Simulation summary

1. Zn3Hg2MgTe6 [No. 156]: DFT-PBEsol heat of formation -0.36 eV per atom
2. Cu3N [Pm-3m], +1.5% uniaxial strain along [111]: CAM-B3LYP atomic volume 14.1 A^3/atom [measured: unstrained Cu3N (Pm-3m): volume 13.87 Å³/atom (diffraction)]